Calculations on PbGeS3 in Pnma, No. 62 with HSE yield a calculated Eg of 1.1 eV. As measured, PbGeS3 (monoclinic, P21/c) has a band gap of 2.4 eV.
With r²SCAN, we obtain for PbTi2O5 in Pmmn, No. 59 (remark: or more) an effective electron mass mn* in the direction of largest mass of 50 m_0.
With PBEsol with the coupling to phonons, we obtain for HfReTc in Imma, No. 74 an electronic specific heat coefficient γ of 17.31 mJ/(mol K²).
Calculations on molybdenum(IV) oxide in I4/m, No. 87 with r²SCAN yield a magnetic moment of 0.0 μ_B/atom.
With r²SCAN, we obtain for pyrite-type palladium disulfide in Pa-3, No. 205 a magnetic moment of 0.0 μ_B/atom.
With r2SCAN+rVV10, we obtain for K2MgSnI6 in P312, No. 149 a magnetic moment of 0.0 μ_B/atom.
With r2SCAN+rVV10, we obtain for B4N3F3 in P-62m, No. 189 a magnetic moment of 0.0 μ_B/atom.
Calculations on SrSmO(BO3) in R32 with PBEsol, for one domain at 0 K yield an abs(d33) of 0.0 pC/N.
With r²SCAN, we obtain for Sr2Mg(BO3)2 in C2/m an electron effective mass m* of 0.69 m_0.
With GGA-PBEsol, we obtain for Sr2PtSiC6 in P-6m2, No. 187 (wavelength: 800, thickness: 10) a lowest of the three principal plasma energies of 0.92 eV, a R(800 nm) of 59 %, a −ε′/ε″ (800 nm) of 0.56, a color coordinate L* of 79, a CIELAB red–green component of -4 and a CIELAB b* of 32.
With r2SCAN+rVV10, we obtain for AlSiTe3 in P-31m a mass per unit volume of 4.99 g/cm³, an E_hull (compound itself excluded from the hull) of -26 meV atom⁻¹ and a cohesive energy of 3.54 eV/atom.
With r2SCAN+rVV10, we obtain for NaLi3Zn2Cl8 in P2_1/m, No. 11 (remark: without LO-TO splitting) a highest Γ-point phonon frequency of 349 cm^-1.
Calculations on divanadium pentoxide in C2, No. 5 with r2SCAN+rVV10 yield a lowest optical phonon frequency of -149 cm^-1 and a frequency of the highest optical mode at the Γ point (LO–TO splitting included) of 1055 cm^-1.
Calculations on Ca2CdSb2 in Cmc2_1, No. 36 with r2SCAN+rVV10 yield a V/N of 29 Å3/atom. When Ca2CdSb2 (Pnma) is measured, the volume is 29.25 Å³/atom (120 K, diffraction).
With r2SCAN, an upper bound, we obtain for GeF3 in P21/c a ferroelectric double-well depth of 0.0 meV atom⁻¹ and an energy barrier for polarization reversal of 0.0 meV atom⁻¹.
Calculations on LiAl7Si2N10 in P2_1, No. 4 with G0W0@r2SCAN, before the exciton yield a calculated QP gap Eg (G₀W₀, no e–h interaction) of 6.20 eV.